| Compound | Space group | System | experiment | Theory | Remark | Result |
|---|---|---|---|---|---|---|
| Mg2AlNbO6 | R3 | Au substituting for Mg (site 1 of 2), 12.5% Au | - | PBE | - | lattice parameter along the a axis 5.118 Å; cell length c 14.13 Å; average distance from the dopant site to its 6 nearest neighbors 2.306 Å; per-atom volume change ΔV/V0 2.179 % |
| ordered Ga0.5Al0.5As0.25P0.75 | Fmm2, No. 42 | - | - | r2SCAN | - | V/N 21.0 Å³/atom |
| lautite (CuAsS) | Pnma | - | a = 11.356, b = 3.754, c = 5.453 Å (diffraction, on the paper's own axes); CuAsS (lautite, Pna21): density = 4.9 g/cm³ (measured) | PBE | - | lattice parameter along the a axis 11.43 Å; length of lattice vector b 3.830 Å; cell length c 5.471 Å; ρ 4.729 g/cm³; nearest-neighbor distance averaged over all atoms 2.299 Å; minimum nearest-neighbour distance 2.298 Å |
| MgZnSSe | P3m1 | (11-20) surface, 8.1 Å film | - | PBE0@PBE | - | CBM depth below vacuum 2.96 eV |
| zinc-blende hafnium carbide(110) surface | F-43m, No. 216 | 7.1 Å thick layer | - | PBEsol | - | ionization potential 3.38 eV |
| PtS4Sn | C2/m, No. 12 | 2D form, thickness 1 layer | - | vdW-DF | - | CBM depth below vacuum 5.17 eV |
| MoS4Sn | Cm, No. 8 | - | - | r2SCAN | - | N(E) within ~0.2 eV of EF 0.299 states/eV per atom |
| ordered ZnSn0.25Ge0.25Si0.5N2 | P1, No. 1 | - | - | PBE | - | average distance d_avg from Sn to the 4 nearest atoms 2.048 Å |
| AlTaO4 (aluminum tantalate) | Cmmm, No. 65 | - | AlTaO4 (C2/m): volume = 11.73 Å³/atom (diffraction) | PBEsol | - | V/N 10.4 Å³/atom |
| ordered WS0.8Se0.4Te0.8 | Cm, No. 8 | - | - | rev-vdW-DF2 | - | formation energy from the elements -0.49 eV per atom |
| corundum-type indium oxide(0001) surface | R-3c, No. 167 | 9.7 Å thick layer | In2O3 (Ia-3): electron affinity = 4.5 eV | PBE+D3(BJ) | - | CBM depth below vacuum 5.03 eV |
| monoclinic cobalt diantimonide(001) surface | P21/c, No. 14 | 11.5 Å thick layer | - | PBEsol | - | workfunction 4.50 eV |
| zinc-blende aluminum antimonide | - | - | bulk modulus = 57 GPa (zincblende, EDXD) | PBE | - | compression modulus 50 GPa |
| ordered Si0.5Sn0.25Ge0.25 | P4/mmm, No. 123 | - | - | PET-OMAD-S (machine-learned potential) | - | formation energy from the elements 0.30 eV per atom |
| chalcopyrite As2BeSn(110) surface | - | 7.9 Å thick layer | - | RPBE | - | CBM depth below vacuum 4.19 eV |
| Cu2STe | P4mm | sheet, 2 layers | - | PBE+D3(BJ) | - | cleaving energy 0.89 J m⁻² |
| AlAsGa2Sb2(100) surface | Imm2, No. 44 | 6.4 Å thick layer | - | PBE | - | ionization potential 4.70 eV |
| CdPO3 | R3 | - | - | PBE+D3 | - | formation energy from the elements -1.50 eV per atom |
| TiCrSi2 | Imm2 | - | - | MACE-MPA-0 (machine-learned potential) | - | formation energy from the elements -0.30 eV per atom |
| TiVCo2Si2 | Pmn21 | (100) surface, 7.2 Å film | - | LDA | doubtful: it includes the strain energy of another functional's geometry | surface energy per unit area 3.26 J m⁻² |
| B2CTe | P3m1, No. 156 | 2D form, thickness 1 layer | - | rev-vdW-DF2 | doubtful | workfunction 3.28 eV |
| ordered InSe0.5S0.5 | R3m, No. 160 | 2D form, 2L | - | HSE06@PBE | - | calculated electronic band gap 1.85 eV |
| ordered Hf0.75Zr0.25S1.5Se0.5 | Cm, No. 8 | neutral Se_S (site 4 of 6), 24-atom supercell, referenced to the pure elements | - | PBE+D3(BJ) | - | formation enthalpy 0.53 eV |
| SnO2 (tin dioxide) | P3121, No. 152 | - | SnO2 (P42/mnm): electronic permittivity = 4.1 (approximate value); SnO2 (tetragonal, P42/mnm): refractive index = 1.997 (293 K) | PBE | - | average high-frequency dielectric constant 3.651; orientationally averaged refractive index in the long-wavelength limit 1.911 |